Q: What does LDA give for nickel thiophosphate [C2/m] (remark: not the ground state)?
A: The N(E) within ~0.2 eV of E_F is 0.624 states/eV per atom and the max. atomic spin moment m_s is 0.000 μB.
As measured, it has an ordered moment of 1.05 μB (monoclinic layered honeycomb, for Ni, quoted from earlier experiment).

Q: What does PBEsol give for CoNi3Si8 [Pmmm] (under biaxial strain of -2% in the (001) plane)?
A: The N(E) within ~0.4 eV of E_F is 0.203 states/eV per atom.

Q: What does SevenNet-0 (machine-learned potential) give for ZrSnSe4 [I-4]?
A: The c44 is 2.60 GPa.

Task: estimate the PBE+D3(BJ) result for V2WMoS8 [Pmm2] (under biaxial strain of -0.8% in the (010) plane).
Answer: d_max from V to its first coordination shell 2.357 angstrom

Task: estimate the PET-MAD-S 1.6+D3(BJ) (machine-learned potential) result for 1T-hafnium disulphide.
Answer: atomic volume 22.4 Å³/atom

Task: estimate the PBE result for MnFePt2 [Pmmm] (+0.8% uniaxial deformation along [010]).
Answer: atomic volume 14.3 Å³/atom

Q: What does mBJ give for ordered Ge0.5Si0.5O2 [Cmmm] (under biaxial strain of +2% in the (100) plane)?
A: The theoretical direct gap E_g,dir is 4.242 eV.

Task: estimate the PBE result for AuAlSe2 [P3m1].
Answer: N(E) within ~0.2 eV of E_F 0.250 states/eV per atom and mean Fermi speed 2.580 10⁵ m/s

Q: What does GFN1-xTB (tight binding) give for In3PAs2 [Imm2]?
A: The G_H is 17.43 GPa, the Hill Young's modulus E_H is 47.50 GPa, the Voigt-Reuss-Hill Poisson ratio ν_VRH is 0.362, the Vickers hardness H_V from an empirical formula is 2.633 GPa, the polycrystalline longitudinal elastic wave velocity v_l is 3.908 km s⁻¹ and the S-wave velocity of the polycrystalline material is 1.816 km s⁻¹.

Q: What does PET-OMat-S (machine-learned potential) give for nickel(II) tungstate [P2/c]?
A: The atomic volume is 11.2 Å³/atom.
Measurements on it find a volume of 10.65 Å³/atom (diffraction).

Task: estimate the MACE-MPA-0 (machine-learned potential) result for WRu3O8 [R-3].
Answer: c44 123.0 GPa, Voigt-Reuss-Hill Poisson ratio ν_VRH 0.315, polycrystalline longitudinal elastic wave velocity v_l 7.065 km s⁻¹, S-wave velocity of the polycrystalline material 3.671 km s⁻¹ and Debye temperature from elastic wave velocities 563.0 K

Q: What does PET-OMat-S+D3(BJ) (machine-learned potential) give for YIn5N6 [P-3m1]?
A: The G_H is 92.15 GPa, the Hill Young's modulus E_H is 230.9 GPa, the c11 is 298.2 GPa, the c12 is 96.90 GPa, the c13 is 79.51 GPa and the c33 is 294.0 GPa.

Task: estimate the PBEsol result for Sc2PI [Fmmm] (at a pressure of 3 GPa).
Answer: theoretical band gap E_g 0.00 eV

Q: What does PBE give for Sr2HfPbO6 [P4/m]?
A: The atomic volume is 14.6 Å³/atom.

Task: estimate the r²SCAN result for InGaAlAs3 [P3m1].
Answer: G_H 38.52 GPa, Hill Young's modulus E_H 97.31 GPa, c11 126.3 GPa, c12 42.34 GPa and c13 35.36 GPa

Q: What does PBE give for Al3Ga3N4As2 [Amm2] (at a pressure of 20 GPa)?
A: The N(E) within ~0.4 eV of E_F is 0.193 states/eV per atom.